Formula	Space group	System	Functional	Result	lab value
Cu2HgSiS4	Pc	+3% shear strain between [001] and [010]	hybrid DFT (HSE06)	frequency of the lowest Γ-point optical mode (negative values denote imaginary frequencies) 40.59 1/cm	-
Ag4Li2InGa	P4/mmm, no. 123	-	PET-OMat-S (machine-learned potential)	frequency of the lowest Γ-point optical mode (negative values denote imaginary frequencies) 41.91 1/cm	-
BaO	P63/mmc	started as wurtzite	DFT-PBEsol	frequency of the lowest Γ-point optical mode (negative values denote imaginary frequencies) 75.88 1/cm; lattice thermal conductivity at room temperature, averaged over x, y and z 5.195 W/m·K; κ_lat ⊥ c at room temperature 4.495 W/m·K; lattice thermal conductivity parallel to c (300 K) 6.596 W/m·K; κl,avg (300 K, no isotope scattering) 5.206 W/m·K	BaO (Fm-3m): thermal conductivity 3 W/(m K) (ceramic, 298 K), thermal conductivity 2.3 W/(m K) (300 K), thermal conductivity 3 W/(m K) (300 K, experimental value quoted from Landolt-Börnstein)
LaPt4Al3	R-3m	-	PET-OMat-S (machine-learned potential)	frequency of the lowest Γ-point optical mode (negative values denote imaginary frequencies) 62.50 1/cm	-